Simulation summary

rev-vdW-DF2 run on hexagonal Na₃Sb [P6₃/mmc, no. 194] finished: average volume per atom = 29.2 Å³ per atom; vs measured: volume 29.48 Å³/atom (diffraction)
r2SCAN0 run on beta-MnS [F-43m, no. 216] finished: enthalpy of formation = -1.37 eV atom⁻¹; vs measured: formation enthalpy -47.6 kcal/mol, or -1.03 eV/atom (β, sphalerite, 298 K)
r2SCAN with independent particles and HSE06's gap, where absorption reaches 1 per μm run on PbVO₂(SeO₃)F [Pbca, no. 61], r2SCAN-optimized structure finished: calculated optical band gap = 4.09 eV; vs measured: PbVO2(SeO3)F (orthorhombic): band gap 2.69 eV
RPBE run on alpha-BeBr₂ (remark: it relaxed far from the starting structure) finished: unit-cell edge length a = 7.052 Å, cell parameter along the b axis = 12.778 Å, c-axis lattice parameter = 5.655 Å; vs measured: a = 5.569, b = 10.405, c = 5.543 Å (diffraction, on the paper's own axes)